Experiment gives Mg0.5Zn0.5Ag (Fm-3m) a volume of 16.78 Å³/atom (diffraction). PET-OMAD-S (machine-learned potential) gives ordered Mg₀.₅Zn₀.₅Ag in P4/mmm, no. 123 an atomic volume of 16.3 Å^3/atom.
DFT-PBEsol gives Ni12AlP3 in P4/mmm (at 12 GPa) an atomic volume of 9.9 Å^3/atom.